Calculated properties

formula  space group  case  observed  theory  remark  result
Al2SeS  P-6m2, No. 187  -  -  PBE+D3(BJ)  -  hole conductivity effective mass (directional harmonic mean) 0.516 m_e
Sn4GeSi7  Cm, No. 8  +1% axial strain in the [010] direction  -  GGA-PBEsol  -  average volume per atom 25 Å^3/atom
Al3AsSb2  Imm2, No. 44  in the Ga3AsSb2 lattice  -  PBE+D3  -  theoretical band-gap energy 1.0 eV
In4N2PSb  Cm  +2% biaxial strain in the (001) plane  -  r²SCAN  -  mean density of states in a window of roughly ±0.2 eV centred on EF 0.205 states/eV per atom; E_strained − E_unstrained 5.069 meV/atom; average in-plane normal stress (+ tensile, − compressive) 1.767 GPa
BiSbSe3  R3m, No. 160  -  -  PBE+D3(BJ)  -  unit-cell parameter a 4.085 angstrom; c 28.23 angstrom; D_calc 6.932 g/cm³; mean nearest-neighbor separation 2.865 angstrom; shortest bond length from Se to its first coordination sphere 2.810 angstrom; longest Se bond length in the first coordination shell 3.058 angstrom
LiAu2  P6/mmm, No. 191  -  -  PET-OMat-S (machine-learned potential)  -  heat of formation -0.3 eV per atom
Pt2Pd3RuSi3  Pm, No. 6  -2.25% axial strain in the [100] direction  -  PET-OMat-S (machine-learned potential)  -  E_strained − E_unstrained 3.250 meV/atom; tension-positive uniaxial stress -3.091 GPa
CoNiSi2  Pmn2_1, No. 31  -  -  r²SCAN  -  D_calc 6.181 g/cm³; mean nearest-neighbor separation 2.258 angstrom; unit-cell parameter a 3.177 angstrom; b-axis lattice constant 5.129 angstrom; c 5.731 angstrom; average Co-site bond length (10 nearest neighbors) 2.463 angstrom
WC-type tantalum carbide  P-6m2, No. 187  -  -  GGA-PBEsol  -  minimum optical phonon frequency ω_min at the Γ point (imaginary modes negative) 503.1 cm^-1
BaEuGe4P4  P4_2mc, No. 105  -  -  PBE+U  -  theoretical band gap on the k-point mesh, which may exceed the true gap (0 if below 0.1 eV) 0.38 eV
Zn2PH  P-6m2, No. 187  under 6 GPa pressure  -  PBEsol+SOC  -  mean density of states in a window of roughly ±0.2 eV centred on EF 0.073 states/eV per atom
B3PAsSb  Imm2  -  -  MACE-MPA-0 (machine-learned potential)  -  Debye temperature (elastic) 486.6 K
CeCo2SnGe  I4mm, No. 107  -  -  PET-OMat-S (machine-learned potential)  -  average volume per atom 18 Å^3/atom
In6Ga2Te3Se5  Pm  -  -  MACE-MPA-0+D3(BJ) (machine-learned potential)  without LO-TO splitting  ω_max(Γ) 240 cm^-1
MgHg3S2Se2  P3m1, No. 156  -  -  LDA  -  average volume per atom 26 Å^3/atom
WMoSe4  P-3m1, No. 164  +1.5% equibiaxial strain in (0001)  Mo0.5W0.5Se2 (monolayer, P63/mmc): optical gap = 1.63 eV (monolayer, 12 K, photoluminescence)  PBE+D3(BJ)  -  theoretical band-gap energy 0.7 eV
Sc2AgCuCl8  P-4, No. 81  +3% equibiaxial strain in (110)  -  GGA-PBEsol  -  c 10.91 angstrom; D_calc 2.655 g/cm³; mean nearest-neighbor separation 2.333 angstrom; shortest bond length from Sc to its first coordination sphere 2.341 angstrom; longest Sc bond length in the first coordination shell 2.353 angstrom; (110) out-of-plane strain -2.831 %
AgAuSn  I4/mmm, No. 139  +3% axial strain in the [110] direction  -  GGA-PBEsol  -  mean ε_trans -0.935 %
MgB2C2  Pnnm, No. 58  -  -  r²SCAN  -  unit-cell parameter a 4.617 angstrom; b-axis lattice constant 7.183 angstrom; c 2.766 angstrom; D_calc 2.533 g/cm³; mean nearest-neighbor separation 1.720 angstrom
W2S3Se  P3m1  -  -  optB88-vdW  -  theoretical band-gap energy 0.9 eV
Co3Ni4Cu  P3m1, No. 156  -  -  MACE-MPA-0 (machine-learned potential)  -  Voigt–Reuss–Hill shear modulus 84.19 GPa; Young's modulus E in the Hill approximation 220.2 GPa; elastic tensor component C11 329.5 GPa; elastic tensor component C12 154.1 GPa; elastic tensor component C13 101.7 GPa; elastic tensor component C33 345.5 GPa
ScBiO3  Cm  -  -  SevenNet-l3i5 (machine-learned potential)  -  heat of formation -2.3 eV per atom
Mn2As  P4/nmm  -1.2% uniaxial strain along [110]  unstrained Mn2As (P4/nmm): volume = 14.86 Å³/atom (diffraction)  GGA-PBEsol  -  average volume per atom 13 Å^3/atom
SrAl4  I4/mmm, No. 139  +3% axial strain in the [001] direction  -  PBE+D3(BJ)  -  E_strained − E_unstrained 6.629 meV/atom; tension-positive uniaxial stress 3.029 GPa